Q: What does DFT-PBEsol give for D0a TiCu3 (uniaxially strained by -3% along [010], zero transverse strain)?
A: The lowest optical phonon at the zone centre (negative if imaginary) is 119.4 cm⁻¹.

Task: estimate the B1WC result for Pb5SSe3Te (I4mm, No. 107).
Answer: computed smallest direct gap 1.045 eV

Task: estimate the DFT-HSE06 result for SrPdAl3 (I4mm, No. 107) (under +1.12% shear between [001] and [110]) (remark: without LO-TO splitting).
Answer: highest zone-center phonon frequency 288 cm-1

Q: What does AM05 give for Ru3Al5 (Amm2, No. 38) (using the Ag3Al5 cell parameters)?
A: The computed band gap is 0.00 eV.

Q: What does r2SCAN+D3(BJ) give for Sr3Sc2Au2O5Se2 (I4/mmm, No. 139) (remark: without LO-TO splitting)?
A: The highest zone-center phonon frequency is 761 cm-1.

Task: estimate the evGW0@r2SCAN result for 2H-SiC (P63mc) (+2.4% uniaxial strain along [1-100], other dimensions held).
Answer: computed band gap 3.28 eV
Experimentally, unstrained SiC (2H, P63mc) has a band gap of 3.3 eV (298 K, indirect, approximate).

Q: What does DFT-r2SCAN give for HfNbNi (Ima2, No. 46) (using the TaNbNi cell parameters)?
A: The density of states within about 0.2 eV of the Fermi level is 0.908 states/eV per atom, the Drude plasma energy (mean over directions) is 3.682 eV and the resistivity times mean free path, ρλ (mean over directions) is 12.11 10⁻¹⁶ Ω m².

Task: estimate the MACE-MPA-0+D3(BJ) (machine-learned potential) result for Mg3Sc2O6 (R3m).
Answer: volume 12.2 Å³/atom

Q: What does r2SCAN+D3(BJ) give for RbNaLi2Te2 (P4mm, No. 99)?
A: The formation energy is -1.19 eV/atom.

Task: estimate the sX-LDA result for InAsS3 (C2/m, No. 12).
Answer: computed smallest direct gap 1.630 eV

Task: estimate the DFT-r2SCAN result for TaRu3 (I4/mmm, No. 139) (using the WRu3 cell parameters).
Answer: density of states within about 0.2 eV of the Fermi level 0.936 states/eV per atom, mean Fermi velocity 4.882 10⁵ m/s, Drude plasma energy (mean over directions) 7.175 eV, Drude plasma energy (in the basal plane) 7.173 eV, Drude plasma energy (along c) 7.181 eV and resistivity times mean free path, ρλ (mean over directions) 5.694 10⁻¹⁶ Ω m²

Task: estimate the AM05 result for CeCuGe (P63/mmc) (+1.6% biaxial strain in the (0001) plane).
Answer: computed band gap 0.00 eV

Task: estimate the PET-MAD-S 1.6+D3(BJ) (machine-learned potential) result for SiF4 (I-43m, No. 217) (at a pressure of 2 GPa).
Answer: volume 13.2 Å³/atom
As measured, SiF4 (I-43m) at ambient pressure has a volume of 15.83 Å³/atom (diffraction).

Q: What does DFT-r2SCAN give for InZrF5 (Imm2, No. 44) (remark: doubtful)?
A: The mean electron effective mass is 3.01 m_e.

Q: What does DFT-r2SCAN give for LiGa2Ge (P4/mmm, No. 123)?
A: The elastic constant C33 is 93.21 GPa, the elastic constant C44 is 15.94 GPa, the Drude plasma energy (mean over directions) is 9.622 eV, the Drude plasma energy (in the basal plane) is 9.173 eV, the Drude plasma energy (along c) is 10.46 eV and the resistivity times mean free path, ρλ (mean over directions) is 7.750 10⁻¹⁶ Ω m².

Task: estimate the DFT-PBEsol result for Mg3CuNi2In3 (P-62m, No. 189).
Answer: elastic constant C33 89.54 GPa, elastic constant C44 47.34 GPa, Poisson's ratio (Hill average) 0.313, longitudinal speed of sound in a polycrystal 4.420 km/s, transverse speed of sound in a polycrystal 2.304 km/s and elastic Debye temperature 300.0 K

Q: What does DD-RSH-CAM give for CdZnSSe (P3m1, No. 156)?
A: The computed smallest direct gap is 2.780 eV.
As measured, Cd0.5Zn0.5S0.5Se0.5 (wurtzite, P63mc) has a band gap of 2.45 eV (film, 300 K, optical transmission).

Task: estimate the PBEsol+DMFT result for ordered Hf0.5Ti0.5S3 (Pm, No. 6).
Answer: largest lasting moment of a d shell in the paramagnet 0.038 μB and largest instantaneous moment of a d shell 1.478 μB

Q: What does PET-OMat-S (machine-learned potential) give for BeZn3S2Se2 (Cmm2, No. 35)?
A: The lowest optical phonon at the zone centre (negative if imaginary) is 78.27 cm⁻¹.

Q: What does DFT-PBEsol give for LaGa6Si (P4/mmm, No. 123) (using the LaGa6Al cell parameters) (remark: doubtful)?
A: The density of states within about 0.2 eV of the Fermi level is 0.401 states/eV per atom.

Task: estimate the TASK result for Hf3GeO8 (I-42m, No. 121).
Answer: computed band gap 5.98 eV

Task: estimate the optPBE-vdW result for CdCl2-type MgCl2 (under +3.6% shear between [1-100] and [11-20]).
Answer: computed band gap 5.46 eV
In the lab, unstrained MgCl2 (R-3m) shows a band gap of 9.2 eV.

Task: estimate the DFT-r2SCAN result for Y3CuSnS7 (P63) (+2% biaxial strain in the (0001) plane) (remark: without LO-TO splitting).
Answer: highest zone-center phonon frequency 395 cm-1

Q: What does SevenNet-l3i5 (machine-learned potential) give for TiNb7 (P4/mmm, No. 123)?
A: The formation energy is 0.01 eV/atom.

Q: What does OFR2 give for ordered VS1.5Te0.5 (P3m1, No. 156)?
A: The density of states within about 0.2 eV of the Fermi level is 0.570 states/eV per atom, the spin polarisation near the Fermi level is 78.58 % and the largest spin moment on one atom is 1.249 μB.

Q: What does DFT-PBEsol give for V2NbCN2 (Imm2, No. 44)?
A: The lowest optical phonon at the zone centre (negative if imaginary) is 154.1 cm⁻¹, the electron-phonon coupling constant λ is 0.278 and the electrons' mean free path at 300 K is 8.073 nm.

Task: estimate the DFT-r2SCAN result for ordered Hf0.5Ti0.5Au (P4mm, No. 99) ((001) in-plane biaxial strain of -1.5%).
Answer: volume 17.9 Å³/atom

Task: estimate the PET-OMat-S (machine-learned potential) result for RuNiZnGa (F-43m, No. 216).
Answer: bulk modulus 174 GPa

Q: What does SOGGA give for CsMgH2F (P4/mmm)?
A: The hole mass (harmonic mean over directions) is 0.532 m_e, the shear modulus (Hill average) is 34.64 GPa, the Young's modulus (Hill average) is 82.68 GPa, the elastic constant C11 is 68.45 GPa and the elastic constant C12 is 27.72 GPa.

Task: estimate the DFT-PBEsol result for Ni4CuAl3 (P4/mmm, No. 123).
Answer: density of states within about 0.2 eV of the Fermi level 0.472 states/eV per atom, shear modulus (Hill average) 67.86 GPa, Young's modulus (Hill average) 180.7 GPa, elastic constant C11 211.9 GPa, elastic constant C12 163.9 GPa and elastic constant C13 162.7 GPa

Q: What does DFT-r2SCAN give for Sr4CdHgAs4 (Cm, No. 8) ((001) in-plane biaxial strain of -1%)?
A: The energy relative to the unstrained cell is 1.631 meV/atom and the mean in-plane stress, positive in tension is -0.911 GPa.

Task: estimate the DFT-PBEsol result for Li4NF (R-3m).
Answer: lowest optical phonon at the zone centre (negative if imaginary) -65.85 cm⁻¹